Calculated properties

HfCl4 (P2/c) | PBE+D3(BJ) | average volume per atom 27 Å^3/atom [experiment: volume 27.35 Å³/atom (diffraction)]
TaMo7N8 (P3m1) | WC | average volume per atom 10 Å^3/atom
Nd2Li3Ag (R-3m), +2% uniaxial strain along [0001] | PET-OMat-S (machine-learned potential) | average volume per atom 23 Å^3/atom
L21 FeCo2In, +1.5% biaxial strain in the (001) plane | PBEsol | average volume per atom 13 Å^3/atom [experiment: unstrained FeCo2In (Fm-3m): volume 11.67 Å³/atom (diffraction)]
GaBN2 (Pmm2), at 4.5 GPa | rev-vdW-DF2 | average volume per atom 10 Å^3/atom
Ta2O5 (Cmmm), +3% uniaxial strain along [100] | RPBE | average volume per atom 14 Å^3/atom [experiment: unstrained Ta2O5 (Pmmm): volume 12.73 Å³/atom (diffraction)]
InLiO (P4222), at 6 GPa | SevenNet-0 (machine-learned potential) (remark: doubtful: it relaxed to a cell whose proportions differ from the given one's by over 8%) | average volume per atom 15 Å^3/atom
Li2MnO2 (P-3m1), +1.5% uniaxial strain along [0001] | PBEsol | average volume per atom 9 Å^3/atom [experiment: unstrained Li2MnO2 (P-3m1): volume 9.38 Å³/atom (diffraction)]
La2Sn2O7 (Fd-3m), -3% biaxial strain in the (001) plane | PET-MAD-S 1.6+D3(BJ) (machine-learned potential) | average volume per atom 13 Å^3/atom
NaLiNb2O6 (R3), +1% uniaxial strain along [0001] | PET-OMAD-S+D3(BJ) (machine-learned potential) | average volume per atom 11 Å^3/atom
Sn3Se2Te (P-3m1) | PET-OMat-S (machine-learned potential) | average volume per atom 29 Å^3/atom
Mn (I4/mmm) | PBEsol | average volume per atom 11 Å^3/atom [experiment: Mn (I-43m): volume 12.21 Å³/atom (298 K, diffraction)]